Simulation summary

[HSE06@PBE] Hf1 Pt1 S4 (space group #10): calculated direct band gap = 1.780 eV
[DFT (LDA)] S2 Se5 Te1 Ti3 W1 (space group #156), +3% shear strain between [1-100] and [0001] (remark: doubtful: it includes the strain energy of another functional's geometry): energy relative to the unstrained structure = 0.036 meV atom⁻¹
[DFT (PBE)] B1 C2 N1 (space group #25), +4.5% uniaxial strain along [010], other dimensions held: energy relative to the unstrained structure = 29.47 meV atom⁻¹, axial stress under uniaxial loading (tensile positive) = 33.80 GPa
[MACE-MPA-0 (machine-learned potential)] PdAuBi4Sb4 (space group C222): bulk elastic modulus = 57 GPa
[DFT (LDA)] La1 O8 Ta2 Y1 (space group #5): CBM effective mass = 1.30 m_0
[DFT (PBEsol)] Mn6 N2 Pd1 Ru1 (space group #123), +1.5% biaxial strain in the (001) plane, other dimensions held (remark: doubtful): magnetization M = 1.25 μB/atom
[SevenNet-0 (machine-learned potential)] Al4 As3 P1 (space group #156): formation energy from the elements = -0.52 eV per atom
[DFT (r2SCAN)] Hf2 N5 Ti3 (space group #71), +0.8% biaxial strain in the (001) plane: average DOS within approximately ±0.2 eV of the Fermi level = 0.383 states/eV per atom, energy relative to the unstrained structure = 2.324 meV atom⁻¹, mean in-plane normal stress in the tension-positive convention = 4.380 GPa
[PET-OMAD-S (machine-learned potential)] C7 Ge1 Si8 (space group #6): formation energy from the elements = -0.05 eV per atom
[DFT (LDA)] Au1 Mn1 Sb1 (space group #119): volume per atom = 20.5 Å^3/atom; vs experimental value: Au1 Mn1 Sb1 (F-43m): volume = 21.58 Å³/atom (diffraction)
[DFT (PBEsol)] Na2 Ni1 O2 (space group #71): volume per atom = 12.2 Å^3/atom; vs experimental value: Na2 Ni1 O2 (Cmc21): volume = 11.84 Å³/atom (diffraction)
[SevenNet-0 (machine-learned potential)] Ag1 Cr1 Se1 Te1 (space group #160), +1.5% biaxial strain in the (0001) plane: volume per atom = 24.0 Å^3/atom
[PBE+U] Co1 F2 (space group #136): magnetization M = 0.00 μB/atom
[rev-vdW-DF2] SnGeBi2Se5 (space group R3m): mass per unit volume = 6.654 g/cm3, average nearest-neighbor distance = 2.834 Å, lattice parameter a = 4.106 Å, c-axis lattice parameter = 51.48 Å, Se-site bond distance averaged over the first neighbor shell = 2.933 Å
[DFT (PBEsol)] Cr2 Fe1 Te4 (space group #227): average DOS within approximately ±0.4 eV of the Fermi level = 0.659 states/eV per atom, spin polarization around the Fermi energy = 67.97 %, max. atomic spin moment ms = 2.779 Bohr magnetons
[SevenNet-l3i5 (machine-learned potential)] Li2NbAsO6 (space group R3) (remark: without LO-TO splitting): ω_max(Γ) = 717 cm⁻¹
[GW (G0W0 from PBE)] beta-SiC, -2.4% uniaxial strain along [001]: calculated direct band gap = 5.588 eV; vs experimental value: unstrained SiC (3C, F-43m): smallest direct gap = 6.0 eV (298 K)
[SevenNet-l3i5 (machine-learned potential)] Co1 Rh1 (space group #227): formation energy from the elements = 0.11 eV per atom
[rev-vdW-DF2] Br1 Cl1 H2 Sr2 (space group #99), +6.75% shear strain between [110] and [001]: energy relative to the unstrained structure = 7.633 meV atom⁻¹, σ_shear = 1.773 GPa
[MACE-MPA-0 (machine-learned potential)] Ga1 In1 La1 Ni1 (space group #65): lowest zone-center optical phonon frequency (negative if imaginary) = 57.60 cm⁻¹
[DFT (LDA)] Mo2SSe3 (space group P3m1), -1.5% biaxial strain in the (0001) plane: energy relative to the unstrained structure = 6.886 meV atom⁻¹, mean in-plane normal stress in the tension-positive convention = -3.916 GPa
[DFT (PBEsol)] Al1 Ga1 N2 (space group #166), on the lattice of ScAlN2: calculated band-gap energy = 1.33 eV
[DFT (LDA)] domeykite (Cu₃As), -2.25% uniaxial strain along [001], other dimensions held: calculated band-gap energy = 0.00 eV
[GFN1-xTB (tight binding)] N4 Si2 Zr1 (space group #6), -2.4% uniaxial strain along [010]: volume per atom = 12.5 Å^3/atom
[PW91] C1 Hf1 N1 Zr1 (space group #123): average DOS within approximately ±0.2 eV of the Fermi level = 0.239 states/eV per atom, ⟨vF⟩ = 8.444 10⁵ m/s
[MS2] L12 Pt₃Mn (space group #221): calculated band-gap energy = 0.00 eV
[PET-MAD-S 1.6 (machine-learned potential)] B4 N3 P1 (space group #215): volume per atom = 7.4 Å^3/atom
[PW91] Al1 As2 Ga3 P2 (space group #38): calculated direct band gap = 0.985 eV
[PBE+D3(BJ)] ScVAs3I3 (space group Pm), -1.2% biaxial strain in the (001) plane: lattice parameter a = 5.539 Å, cell parameter along the b axis = 3.687 Å, c-axis lattice parameter = 11.02 Å, mass per unit volume = 5.327 g/cm3, average nearest-neighbor distance = 2.626 Å, smallest first-neighbour distance of vanadium = 2.583 Å
[EAM (force field)] FeCoPdAu (space group Pmmm): bulk elastic modulus = 175 GPa
[PET-OMAD-S (machine-learned potential)] As1 Si1 Ta1 (space group #129): formation energy from the elements = -0.59 eV per atom
[PBE+D3(BJ)] Cl1 Mg2 P1 (space group #160): volume per atom = 24.4 Å^3/atom